Simulation summary

Task: estimate the SevenNet-0 (machine-learned potential) result for Ta4AlW5 [#123] (-1% biaxial strain parallel to (001)).
Answer: V/N 16.7 Å3/atom

Q: What does rVV10 give for YIrH6 [R-3m]?
A: The elastic stiffness constant C13 is 46.59 GPa, the elastic stiffness constant C33 is 142.3 GPa, the elastic stiffness constant C44 is 31.33 GPa, the ν_H is 0.273, the longitudinal wave velocity of the polycrystalline aggregate is 4.498 km/s and the v_t (polycrystal) is 2.512 km/s.

Q: What does PET-OMAD-S (machine-learned potential) give for PtIn2 [#225] (-1.2% biaxial strain parallel to (111))?
A: The lowest zone-centre optic mode frequency (negative when imaginary) is 135.8 1/cm.

Q: What does DFT (LDA) give for sphalerite ZnSe (remark: doubtful)?
A: The low-frequency dielectric constant is 10.1.
Measurements on it find a static permittivity of 8.7.

Task: estimate the DFT (r2SCAN) result for CdAl4As4S [R3m] (remark: without LO-TO splitting).
Answer: highest phonon wavenumber at q = 0 (without LO–TO splitting) 457 1/cm

Task: estimate the r2SCAN+D3(BJ) result for Hf2SnPtSe8 [#10].
Answer: V/N 24.8 Å3/atom

Task: estimate the PBEsol0+SOC result for Cd2Hg3STe4 [#8] (under uniaxial strain of -0.8% in the [010] direction).
Answer: V/N 31.5 Å3/atom

Task: estimate the PBEsol+DMFT result for BaNiSn3 [I4mm].
Answer: largest persistent d-electron local moment in the paramagnet 0.044 Bohr magnetons, max. d-shell μ_inst 0.942 Bohr magnetons and effective mass enhancement 1.096

Task: estimate the PBEsol+D3(BJ) result for MgZnSb2O7 [C2].
Answer: orientationally averaged electronic relative permittivity ε_r,∞ 3.746 and long-wavelength index of refraction (isotropic average) 1.935

Q: What does DFT-PBEsol give for Cd3Zn2Se4Te [#44]?
A: The B_0 is 53 GPa.

Q: What does DFT-PBEsol give for Ba2AlNbO6 [#225]?
A: The heat of formation is -3.06 eV/atom.

Task: estimate the DFT-PBEsol result for Co2AlGe2 [#164] (same cell size and shape as Co2AlSi2).
Answer: electrical resistivity at 300 K 10.1 micro-ohm cm

Q: What does DFT-PBEsol give for SrB2C2 [#127]?
A: The V/N is 11.7 Å3/atom.

Q: What does DFT-PBEsol give for Y2TeSeH2 [#187]?
A: The lowest zone-centre optic mode frequency (negative when imaginary) is 120.2 1/cm.

Q: What does GW (G0W0@r2SCAN) give for Pb2Sb2O7 [#74]?
A: The computed minimum direct band gap is 3.395 eV.

Q: What does DFT (r2SCAN) give for Bi5SbWO12 [#1]?
A: The V/N is 15.5 Å3/atom.

Task: estimate the SevenNet-l3i5 (machine-learned potential) result for Ba2SrPbPt2O6 [#8].
Answer: V/N 17.2 Å3/atom

Task: estimate the r2SCAN+rVV10 result for CaMnF6 [#148] (+0.5% biaxial strain parallel to (0001)) (remark: doubtful: it relaxed to a cell whose proportions differ from the given one's by over 8%).
Answer: maximum local spin moment 2.568 Bohr magnetons, strain energy 0.095 meV per atom and ⟨σ_∥⟩ (tension positive) 0.295 GPa

Q: What does DFT (r2SCAN) give for RbCsAu4P2 [#119]?
A: The lowest zone-centre optic mode frequency (negative when imaginary) is 22.84 1/cm, the orientationally averaged electronic relative permittivity ε_r,∞ is 7.936 and the long-wavelength index of refraction (isotropic average) is 2.817.

Task: estimate the DFT (r2SCAN) result for alpha-V2O5 (+4.5% strain along [010], no Poisson relaxation).
Answer: lowest zone-centre optic mode frequency (negative when imaginary) 73.06 1/cm

Q: What does hybrid DFT (HSE06) give for SrCaNH [#160]?
A: The heat of formation is -0.70 eV/atom.

Q: What does DFT-PBEsol give for Na2LiTlI4 [#65] (-0.5% biaxial strain parallel to (010))?
A: The V/N is 32.7 Å3/atom.

Task: estimate the DFT-PBEsol result for Ti4MoPt [P4/mmm].
Answer: near-Fermi-level density of states (DOS, window half-width ≈ 0.4 eV) 1.216 states/eV per atom and maximum zone-centre vibrational frequency of the computational cell 299.6 1/cm

Task: estimate the hybrid DFT (HSE06) result for RbAgMg2Sb2 [#99].
Answer: computed E_g 0.00 eV

Task: estimate the DFT (r2SCAN) result for K2NaVO8 [I-42m].
Answer: heat of formation -1.38 eV/atom

Q: What does HSE06+D3 give for BBr3 [#176] (pressurized to 1 GPa) (remark: without LO-TO splitting)?
A: The highest phonon wavenumber at q = 0 (without LO–TO splitting) is 818 1/cm.

Q: What does PET-OMat-S (machine-learned potential) give for Hf2ZrIr6Pt3 [#12] (+1.5% biaxial strain parallel to (001))?
A: The strain energy is 11.75 meV per atom and the ⟨σ_∥⟩ (tension positive) is 7.692 GPa.

Task: estimate the DFT-PBEsol result for HfZrRh2As2 [R3m].
Answer: lowest zone-centre optic mode frequency (negative when imaginary) 93.56 1/cm

Task: estimate the Stillinger-Weber (force field) result for Cd3Zn2S5 [#119].
Answer: V/N 22.7 Å3/atom

Task: estimate the DFT-PBEsol result for ScInN2 [#8] (remark: doubtful).
Answer: hole effective mass (harmonic mean over directions) 0.631 m0

Q: What does hybrid DFT (HSE06) give for W4CuGa [#97] (remark: without LO-TO splitting)?
A: The highest phonon wavenumber at q = 0 (without LO–TO splitting) is 317 1/cm.

Q: What does r2SCAN+D3(BJ)-ATM+SOC give for Ga2S3 [#148]?
A: The V/N is 18.5 Å3/atom.
In experiments on Ga2S3 (Cc), the volume is 21.34 Å³/atom (294 K, diffraction).